According to PBEsol, lanthanum titanium zinc germanide (LaTiZnGe<sub>2</sub>) [I-4m2] (remark: without LO-TO splitting) has a highest Γ-point phonon frequency of 280 cm^-1. At the MACE-MPA-0 (machine-learned potential) level, cobalt telluride (CoTe) [P6<sub>3</sub>/mmc] (lattice parameters set to CrTe values) (remark: without LO-TO splitting) shows a highest Γ-point phonon frequency of 89 cm^-1. At the PBEsol level, CaSb<sub>2</sub>HfO<sub>6</sub> [R3] (remark: without LO-TO splitting) shows a highest Γ-point phonon frequency of 694 cm^-1. At the PBEsol level, La2Pd2SnAs [P-6m2] (remark: without LO-TO splitting) shows a highest Γ-point phonon frequency of 220 cm^-1. At the PET-OMAD-S (machine-learned potential) level, Ga<sub>3</sub>Al<sub>2</sub>P<sub>2</sub>Sb<sub>3</sub> [R3m] ((0001) plane strained biaxially by +1%) (remark: without LO-TO splitting) shows a highest Γ-point phonon frequency of 361 cm^-1. At the PBEsol level, In<sub>4</sub>AlGaP<sub>2</sub>As<sub>4</sub> [Cm] ((001) plane strained biaxially by +0.75%) (remark: without LO-TO splitting) shows a highest Γ-point phonon frequency of 344 cm^-1. According to r²SCAN, Rh [P6<sub>3</sub>/mmc] (remark: without LO-TO splitting) has a highest Γ-point phonon frequency of 246 cm^-1. According to r²SCAN, Cd<sub>5</sub>SSe<sub>4</sub> [I-4] (remark: without LO-TO splitting) has a highest Γ-point phonon frequency of 262 cm^-1. At the PBEsol level, InNiF6 [R-3] (+3% uniaxial strain along [0001], other dimensions held) (remark: doubtful; without LO-TO splitting) shows a highest Γ-point phonon frequency of 563 cm^-1. According to HISS+SOC, strontium zinc cadmium oxide (Sr<sub>2</sub>Zn<sub>3</sub>CdO<sub>6</sub>) [C2] (remark: without LO-TO splitting) has a highest Γ-point phonon frequency of 658 cm^-1. According to LDA, BaPdSn<sub>2</sub> intermetallic [R-3m] (remark: without LO-TO splitting) has a highest Γ-point phonon frequency of 166 cm^-1. According to PBEsol, fluorite CdF2 [Fm-3m] (-1.5% uniaxial strain along [111]) (remark: without LO-TO splitting) has a highest Γ-point phonon frequency of 304 cm^-1. As measured, unstrained CdF2 (Fm-3m) has a highest zone-centre phonon of 315 cm⁻¹ (300 K, Raman scattering). At the HSE06 level, barium zirconium vanadium oxide (BaZrV<sub>2</sub>O<sub>8</sub>) [P-3m1] (remark: without LO-TO splitting) shows a highest Γ-point phonon frequency of 1004 cm^-1. According to Tersoff (force field), 4H-Ge [P63/mmc] (remark: without LO-TO splitting) has a highest Γ-point phonon frequency of 330 cm^-1. Experiment gives Ge (diamond type, Fd-3m) a highest zone-centre phonon of 301 cm⁻¹ (Raman scattering). At the HSE06 level, V5Ru [Cmmm] (-0.75% biaxial strain in the (100) plane) (remark: without LO-TO splitting) shows a highest Γ-point phonon frequency of 327 cm^-1. According to r²SCAN, cadmium selenide (CdSe) [P4<sub>2</sub>/mnm] (remark: without LO-TO splitting) has a highest Γ-point phonon frequency of 193 cm^-1.